Simulation summary

Zn2ScPd2 [C2/m], keeping the Mg2ScPd2 lattice by HSE12 (remark: without LO-TO splitting) -> maximum zone-center phonon frequency (no LO-TO splitting) 189 cm⁻¹
ordered Hf0.25Zr0.75AuAl [Imm2] by r²SCAN+D3(BJ) (remark: doubtful: the cell and its end members may not have kept one structure) -> E_mix (ref. ZrAuAl and HfAuAl, both P-6m2) -5.802 meV per atom
CdRuNiPb [F-43m] by HSE06 hybrid DFT -> density of states within about 0.2 eV of the Fermi energy 0.415 states/eV per atom, average vF 5.537 10⁵ m/s, Hill-averaged shear modulus GH 32.30 GPa, E_Hill 90.15 GPa, elastic stiffness c11 158.0 GPa, elastic stiffness c12 136.2 GPa
MgCd2S3 [P-3m1] by GGA-PBEsol (remark: without LO-TO splitting) -> maximum zone-center phonon frequency (no LO-TO splitting) 315 cm⁻¹
beryllium dihydride (BeH2) [I-42d], -2.4% [100] uniaxial strain by HSE06 hybrid DFT -> calculated E_gap 5.81 eV
ordered Mg0.5Zn0.5O [I41/amd], -1.5% (001) biaxial strain by DSH -> calculated lowest direct bandgap 5.852 eV; vs experiment: Mg0.5Zn0.5O (alloy, P63mc): band gap = 4.5 eV (film)
ordered Sn0.125Si0.875 [I-42m], (001)-plane biaxial strain: -3%, cell clamped out of plane by LMBJ -> calculated E_gap 0.75 eV
ordered In0.2Ga0.4Al0.4P [I-4m2] by r2SCAN meta-GGA -> cell volume per atom 21.4 Å³/atom
ordered Ge0.5Sn2.5C [P3m1] by HSE06 hybrid DFT -> formation enthalpy 0.67 eV/atom
hafnium indium carbide (Hf2InC) [R-3m] by GGA-PBEsol -> basal-plane ρe-ph at 300 K 9.138 micro-ohm cm, phonon-limited resistivity along the c axis at 300 K 40.17 micro-ohm cm, e-ph coupling constant 0.182, electron MFP at 300 K 16.31 nm; vs experiment: Hf2InC (P63/mmc): resistivity = 20 μΩ cm (polycrystal, 295 K), resistivity = 19 μΩ cm (300 K)
In3Ga2Bi5 [R3m] by r2SCAN meta-GGA -> density 7.059 g/cm3, average nearest-neighbor distance 2.831 Å, cell length a 4.667 Å, c-axis length 57.21 Å, average Bi-site bond length (4 nearest neighbors) 2.860 Å
RbMgTeI [P3m1] by DFT-LDA -> formation enthalpy -1.23 eV/atom